Calculations on a (010)-oriented AlCuNi surface (Cm) (6.8 Å thick film) with DFT-PBE yield a vacuum work function of 4.4 eV.

Calculations on a (100)-oriented ThCr2Si2-type Pd$_{2}$LaAs$_{2}$ surface (8.7 Å thick film) with optB86b-vdW yield a vacuum work function of 4.1 eV.

Calculations on a (001)-oriented Cu2Sb-type AlMnGe surface (5.8 Å thick film) with DFT-r2SCAN (remark: doubtful) yield a vacuum work function of 4.6 eV.

Calculations on an atomically thin sheet of PbCuO$_{2}$ (P4mm) (layer count 4) with rev-vdW-DF2 (remark: doubtful) yield a vacuum work function of 5.9 eV.

With rev-vdW-DF2, we obtain for a (100)-oriented SnSi$_{2}$CGe$_{2}$ surface (Imm2) (7.7 Å thick film) a vacuum work function of 5.0 eV.

With DFT-PBE, we obtain for a (0001)-oriented corundum-type Ti$_{2}$O$_{3}$ surface (4.6 Å thick film) a vacuum work function of 3.3 eV. In experiments on Ti2O3 (R-3c), the work function is 3.9 eV (single crystal, (10-12) face, UHV cleaved).

With DFT-r2SCAN, we obtain for a sheet of MoSeTe a vacuum work function of 4.9 eV.

Calculations on a (010)-oriented PdPtSi$_{2}$ surface (Pmn2$_{1}$) (5.6 Å thick film) with DFT-PBEsol yield a vacuum work function of 5.1 eV.

With DFT-PBEsol, we obtain for a (110)-oriented BiLiPd$_{2}$ surface (P4/mmm) (7.2 Å thick film) a vacuum work function of 4.3 eV.

With DFT-PBEsol, we obtain for a (001) slab of FeB (thickness of about 7 Å, with substitution of the outermost B by Ga) a vacuum work function of 4.3 eV.

With rev-vdW-DF2, we obtain for a (100)-oriented ordered W$_{0.5}$Mo$_{0.5}$N surface (Imm2) (4.3 Å thick film) a vacuum work function of 4.5 eV.

With DFT-PBEsol, we obtain for a (001)-oriented bcc Fe surface (Im$\bar{3}$m) (10.1 Å thick film) a vacuum work function of 4.0 eV. Measurements on the (001) surface of Fe (Im-3m) find a work function of 4.67 eV ((001) face).

Calculations on a (001) slab of Al$_{2}$GaTi$_{3}$ (t$_{film}$ ≈ 14 Å, surface ∥ parent {101}_tet, Sn replacing the outermost Al) with DFT-PBEsol yield a vacuum work function of 4.1 eV.

With DFT-PBE, we obtain for a (010)-oriented NiCoB$_{2}$ surface (Amm2) (8.6 Å thick film) a vacuum work function of 4.9 eV.

Calculations on the (110) surface of rock-salt InP (Fm-3m) (5.9 Å film) with rev-vdW-DF2 yield a vacuum work function of 4.9 eV. Experiment gives InP (F-43m) a work function of 4.45 eV (single crystal, (110) face, n-type surface).

Calculations on an atomically thin sheet of SbVSe$_{4}$ (P2/m) (1L nanosheet) with PBE+D3(BJ) yield a vacuum work function of 5.3 eV.